| compound | symmetry | experiment | method | V/N [Å^3/atom] |
|---|---|---|---|---|
| HgZn3STe3 | P3m1 | - | Stillinger-Weber (force field) | 27.1 |
| InPd6W | #123 | - | DFT (PBEsol) | 15.1 |
| FeSi4As2P2 | #1 | - | hybrid DFT (HSE06) | 16.7 |
| La2MgCa | #99 | - | MACE-MPA-0 (machine-learned potential) | 34.9 |
| 1T-NbS2 | P-3m1 | - | r2SCAN+D3(BJ) | 19.3 |
| Ni4Co4FeMn | #25 | - | MEAM (force field) | 11.2 |
| AlRhLi2 | #216 | volume 13.57 Å³/atom (diffraction) | LAK | 13.6 |
| Sn4GaZn3Ba2 | #115 | - | DFT (PBEsol) | 25.1 |
| PtV2 | #69 | - | DFT (r2SCAN) | 14.0 |
| ZrHfSiGeO8 | #119 | - | hybrid DFT (HSE06) | 11.2 |
| Sn4CdSe5 | #87 | - | DFT (r2SCAN) | 26.6 |
| dicalcium plumbide | #62 | - | DFT (PBEsol) | 30.7 |